At the r2SCAN meta-GGA level, CaIn2SnO6 (R3) (+1.5% biaxial strain in the (10-10) plane, other dimensions held) (remark: without LO-TO splitting) shows a highest zone-center phonon frequency of 591 cm-1.
According to DFT (PBEsol), MgV₄GaC₂ (P-6m2) (remark: without LO-TO splitting) has a highest zone-center phonon frequency of 726 cm-1.
At the PET-OMat-S (machine-learned potential) level, CsZn₄BiAs₂ (P4/mmm) (remark: without LO-TO splitting) shows a highest zone-center phonon frequency of 205 cm-1.
According to DFT (PBEsol), ZrTiAg (I4mm) (+2% uniaxial strain along [100], other dimensions held) (remark: without LO-TO splitting) has a highest zone-center phonon frequency of 243 cm-1.
According to DFT (PBEsol), Mg2La2Pd (I4/mmm) (-1.5% biaxial strain in the (001) plane) (remark: without LO-TO splitting) has a highest zone-center phonon frequency of 221 cm-1.
According to r2SCAN meta-GGA, ordered HgSe₀.₈Te₀.₂ (R3m) (remark: without LO-TO splitting) has a highest zone-center phonon frequency of 172 cm-1.
According to PET-OMat-S (machine-learned potential), GeSb₂Se₂Te₂ (R-3m) (-2% biaxial strain in the (10-10) plane) (remark: without LO-TO splitting) has a highest zone-center phonon frequency of 173 cm-1.
According to DFT (PBEsol), Cd₂SnO₄ (C2/m) (remark: without LO-TO splitting) has a highest zone-center phonon frequency of 625 cm-1.
At the r2SCAN+D3(BJ) level, AlTe (R-3m) (started as C2/m) (remark: without LO-TO splitting) shows a highest zone-center phonon frequency of 445 cm-1.
At the DFT-LDA level, Pb2HgSSe2 (Imm2) (remark: without LO-TO splitting) shows a highest zone-center phonon frequency of 178 cm-1.
According to GFN1-xTB (tight binding), Ga₄NAs₃ (Pmm2) (remark: without LO-TO splitting) has a highest zone-center phonon frequency of 370 cm-1.
At the DFT (PBEsol) level, NaY₂AgSe₄ (P2/m) (at 3 GPa) (remark: without LO-TO splitting) shows a highest zone-center phonon frequency of 227 cm-1.
According to r2SCAN meta-GGA, BaZnBiF (P4/nmm) (remark: without LO-TO splitting) has a highest zone-center phonon frequency of 225 cm-1.
According to DFT (PBEsol), YZrSn₄ (F-43m) (remark: without LO-TO splitting) has a highest zone-center phonon frequency of 216 cm-1.
Measurements on unstrained GaAs (F-43m) find a highest zone-centre phonon of 267.5 cm⁻¹ (zone-centre TO phonon). According to r2SCAN meta-GGA, SC16 GaAs (+2.25% biaxial strain in the (111) plane, other dimensions held) (remark: doubtful: differences from other cells or methods may come from unequal k-meshes, smearings or other settings; without LO-TO splitting) has a highest zone-center phonon frequency of 249 cm-1.
According to r2SCAN meta-GGA, SrSnSeO₆ (P312) (remark: without LO-TO splitting) has a highest zone-center phonon frequency of 681 cm-1.